Computed values

Q: What does PET-MAD-S 1.6 (machine-learned potential) give for AlInPAs (space group Pmm2)?
A: The ΔEf is -0.5 eV per atom.

Q: What does SevenNet-l3i5 (machine-learned potential) give for ZrSi (space group Fm-3m)?
A: The ΔEf is -0.7 eV per atom.
In experiments on ZrSi (phase not stated), the formation enthalpy is -35.4 kcal/mol (298 K).

Task: estimate the DFT (PBEsol) result for PdTiSi2 (space group P2_1/m) (P = 6 GPa).
Answer: unit cell dimension a 4.827 angstrom, lattice parameter b 3.501 angstrom, unit-cell edge length c 6.703 angstrom, volumetric mass density 6.178 g/cm^3, average nearest-neighbor distance 2.396 angstrom and shortest center-to-vertex distance in the Ti coordination polyhedron 2.522 angstrom

Q: What does DFT-LDA give for AlTiN2 (space group P3m1) (remark: doubtful: it includes the strain energy of another functional's geometry)?
A: The ΔEf is -1.7 eV per atom.

Q: What does DFT (PBEsol) give for GaScN2 (space group R-3m)?
A: The ΔEf is -1.1 eV per atom.

Q: What does DFT (PBE) give for Mo4SeTe7 (space group P3m1) ((0001)-plane biaxial strain: +1.5%, cell clamped out of plane) (remark: doubtful: the gap is so narrow that the bands may be inverted)?
A: The electron effective mass m* is 0.77 mₑ.

Q: What does HSE06@PBE give for Ge4SOSeTe (space group Pm)?
A: The computed bandgap energy is 0.8 eV.

Q: What does DFT (PBE) give for Ru ((0001) in-plane biaxial strain of -0.5%)?
A: The DOS within ~0.2 eV of EF is 0.767 states/eV per atom and the mean Fermi velocity ⟨vF⟩ is 7.101 10⁵ m/s.

Task: estimate the DFT (PBEsol) result for Ti2CaSrO6 (space group P4/mmm) (P = 8 GPa).
Answer: computed minimum vertical band gap 2.240 eV

Task: estimate the DFT (PBEsol) result for ferroelectric NbLiO3 (space group R3c).
Answer: atomic volume 11 Å^3/atom
In experiments on it, the volume is 10.55 Å³/atom (diffraction).

Task: estimate the DFT (PBE) result for Hf2InSc2N5 (space group R-3m) ([11-20] axis strained uniaxially by +2%).
Answer: energy difference ΔE with respect to the unstrained lattice 4.785 meV/atom and tension-positive uniaxial stress 5.883 GPa

Q: What does DFT (PBE) give for an ultrathin sheet of MoReS2Se2 (strained +1.5% along both in-plane axes)?
A: The average nearest-neighbor distance is 2.441 angstrom, the thickness between the outermost atoms is 3.354 angstrom, the shortest center-to-vertex distance in the S coordination polyhedron is 2.375 angstrom and the d_max from S to its first coordination shell is 2.487 angstrom.

Q: What does HSE06 hybrid DFT give for orthorhombic VCrO4 (uniaxial strain ∥ [001]: -1.5%, transverse dimensions constant)?
A: The largest local spin magnetic moment μ_spin is 2.851 μB.
Measurements on unstrained VCrO4 (VCrO4 type, Cmcm) find an ordered moment of 2.1 μB (for Cr, neutron diffraction).

Q: What does DFT (PBE) give for Rh3Hf (space group Pm-3m)?
A: The atomic volume is 15 Å^3/atom.
When it is measured, the volume is 14.96 Å³/atom (diffraction).

Q: What does SevenNet-l3i5 (machine-learned potential) give for Sn2ZrPbO6 (space group P4/mmm) (remark: without LO-TO splitting)?
A: The ω_max(Γ) is 743 cm-1.

Task: estimate the PW91 result for rock-salt ZrN (space group Fm-3m).
Answer: atomic volume 12 Å^3/atom
Measurements on it find a volume of 11.99 Å³/atom (diffraction).

Task: estimate the MACE-MPA-0 (machine-learned potential) result for TaNbVN3 (space group Pm) (+2.4% biaxial strain in the (100) plane).
Answer: energy difference ΔE with respect to the unstrained lattice 21.79 meV/atom and avg. in-plane stress (+ = tension) 13.85 GPa

Task: estimate the DFT-LDA result for TaAs (space group I4_1md).
Answer: ΔEf -0.6 eV per atom

Task: estimate the PBE0 result for CrMgK2F6 (space group I4/mmm) (P = 5 GPa).
Answer: largest local spin magnetic moment μ_spin 3.754 μB

Task: estimate the GW (G₀W₀@PBE) result for AlGa3P4 (space group Pmm2).
Answer: computed minimum vertical band gap 2.147 eV

Task: estimate the DFT (PBEsol) result for In4Au (space group C2/m) ([010] axis strained uniaxially by +1.6%).
Answer: computed bandgap energy 0.0 eV

Task: estimate the optB88-vdW result for Sb2Te3 (space group R-3m) ((0001) in-plane biaxial strain of +1%).
Answer: computed bandgap energy 0.0 eV
Experimentally, unstrained Sb2Te3 (R-3m) has a band gap of 0.3 eV (300 K).

Q: What does PET-OMat-S (machine-learned potential) give for NiPtAg2Co4 (space group P4/mmm)?
A: The ΔEf is 0.3 eV per atom.

Task: estimate the DFT (PBEsol) result for Ga2CdO4 (space group I-4).
Answer: ΔEf -1.6 eV per atom
Experiment gives Ga2CdO4 (Fd-3m) a formation enthalpy of -1355 kJ/mol (298 K).